Simulation summary

chalcopyrite CdSiAs2 (I-42d), at 4 GPa / HSE06 / calculated electronic band gap 1.69 eV; vs experiment: CdSiAs2 (chalcopyrite, I-42d) at ambient pressure: band gap 1.55 eV
hanawaltite (Hg7O3Cl2), +2% isotropic strain within the (001) plane / DSH+SOC / calculated minimum direct energy gap 2.136 eV
Bi4Sc4Se8TeS3 (Pm), constrained to the Bi4As4Se8TeS3 lattice / rev-vdW-DF2 / calculated electronic band gap 0.79 eV
Mg3La3RuPd2 (P-62m) / PET-OMat-S (machine-learned potential) / polycrystalline shear modulus in the Voigt-Reuss-Hill approximation 15.48 GPa / isotropic Young's modulus in the Voigt–Reuss–Hill (VRH) scheme 42.75 GPa / elastic tensor component C11 71.62 GPa / elastic tensor component C12 50.20 GPa / elastic tensor component C13 55.38 GPa / elastic tensor component C33 75.57 GPa
AlGaN2 (P-3m1) / PET-OMAD-S+D3(BJ) (machine-learned potential) / formation enthalpy -0.89 eV per atom
TaCoSe5 (Cmcm), +1.5% uniaxial strain along [100] / r²SCAN+rVV10 / maximum first-shell Se–neighbour separation r_max 2.652 angstrom / avg. transverse strain εT -0.486 %
FePt2Rh (I-4m2) / SevenNet-l3i5 (machine-learned potential) (remark: without LO-TO splitting) / ω_max(Γ) 153 cm-1
C6H6INO (P2_1), P = 0.5 GPa / LDA / hole effective mass mh* harmonically averaged over directions 1.525 m_0
CoNiAl12 (P-1), uniaxial strain ε = +1.2% along [001] / r2SCAN / cell volume per atom 15.1 Å³/atom
Zr6MoCu (Pmmm) / HSE06 / cell volume per atom 20.6 Å³/atom
VCrB4 (Pmma), constrained to the VWB4 lattice / r2SCAN / calculated electronic band gap 0.00 eV
Sc2Au (I4/mmm) / MS1 / spectral reflectance at 589 nm 52.83 % / real refractive index (589 nm) 1.584 / k (589 nm) 2.599 / real refractive index (193 nm) 1.760 / k (193 nm) 2.320
Mn3Pd4In (I4/mmm) / LDA (remark: not the ground state) / formation enthalpy -0.10 eV per atom
SrB2F8 (P-3m1) / LDA / calculated minimum direct energy gap 7.679 eV
PtPdV6Si4 (Pm) / PBEsol / cell volume per atom 13.2 Å³/atom
Cs2KCoF6 (Fm-3m) / PBEsol / D(E) averaged from about 0.2 eV below to about 0.2 eV above EF 0.828 states/eV per atom / spin polarization near EF -100 % / max. atomic spin moment ms 3.091 Bohr magnetons
BaPdZn3 (Pm-3m), P = 4 GPa / OFR2 / D(E) averaged from about 0.2 eV below to about 0.2 eV above EF 0.491 states/eV per atom
A15 iron / r²SCAN-L / cell volume per atom 11.8 Å³/atom; vs experiment: Fe (Im-3m): volume 11.64 Å³/atom (10 K, diffraction)
Cd6S3Se2Te (R3m) / MACE-MPA-0 (machine-learned potential) / cell volume per atom 29.3 Å³/atom
W2VSnSe8 (P3m1) / rev-vdW-DF2 / formation enthalpy -0.32 eV per atom
In2AlGa3Se6 (P-1), P-1 chemical order, 20% hetero-pairs / GW (G0W0 from PBEsol) / calculated electronic band gap 1.50 eV
WCo2Zn (P4/mmm) / PET-OMat-S (machine-learned potential) / cell volume per atom 12.5 Å³/atom
V2PdSi2 (P4/mbm), -2.25% biaxial strain in the (001) plane / r2SCAN / cell volume per atom 13.1 Å³/atom
Ir2CoPdSi2 (P3m1) / r2SCAN / length of lattice vector a 4.038 angstrom / c 11.18 angstrom / volumetric mass density 12.74 g/cm^3 / mean distance to the closest neighbouring atom 2.439 angstrom / minimum first-shell coordination distance d_min of Co 2.342 angstrom / maximum first-shell Co–neighbour separation r_max 2.883 angstrom
Zr2RhNiCu2In2 (P-4m2) / HISS / D(E) averaged from about 0.2 eV below to about 0.2 eV above EF 0.437 states/eV per atom
Sn6SiGe3 (Imm2), at 0.5 GPa / LDA / D(E) averaged from about 0.2 eV below to about 0.2 eV above EF 0.112 states/eV per atom
GeIrSi (Pnma) / LAK / D(E) averaged from about 0.4 eV below to about 0.4 eV above EF 0.343 states/eV per atom
rhombohedral BiAlO3 (R3c), +2% biaxial strain in the (10-10) plane, other dimensions held / GW (G0W0 from HSE06) / calculated minimum direct energy gap 4.503 eV
Fe4Co3 (I4/mmm), P = 16 GPa / PBEsol / net magnetization 2.18 μ_B/atom
ordered OsAl1.5Ga0.5 (C2) / AM05 / calculated minimum direct energy gap 0.951 eV
CoRhNi10 (I4/mmm), +1.5% shear strain between [001] and [110] / MACE-MPA-0 (machine-learned potential) / strain energy per atom 1.086 meV/atom / shear stress 2.060 GPa
LuCuCdAs2 (P3m1) / r2SCAN / cell volume per atom 21.5 Å³/atom